First-principles data

Q: What does PBE give for Cd2ZnSTe2 [P3m1]?
A: The unit-cell edge length a is 4.405 Å, the unit-cell edge length c is 10.96 Å, the volumetric mass density is 5.208 g/cc and the mean nearest-neighbor separation is 2.662 Å.

Task: estimate the r2SCAN result for Fe3CoB4 [Pm] (-2% uniaxial strain along [001]).
Answer: unit-cell edge length a 4.003 Å, length of lattice vector b 2.959 Å, unit-cell edge length c 5.331 Å, volumetric mass density 7.094 g/cc, mean nearest-neighbor separation 1.956 Å and distance from iron to the closest atom in its first coordination shell 2.109 Å

Q: What does PBEsol give for Pb2HfSnO6 [P4mm]?
A: The unit-cell edge length a is 4.105 Å, the unit-cell edge length c is 8.237 Å, the volumetric mass density is 9.663 g/cc and the mean nearest-neighbor separation is 2.138 Å.

Q: What does r2SCAN give for AlO4V2 [Fd-3m] (starting from the Fd-3m phase)?
A: The unit-cell edge length a is 8.292 Å, the volumetric mass density is 4.494 g/cc, the mean nearest-neighbor separation is 1.871 Å and the closest interatomic contact involving vanadium is 2.077 Å.
Measurements on it find a = 8.192 Å (diffraction).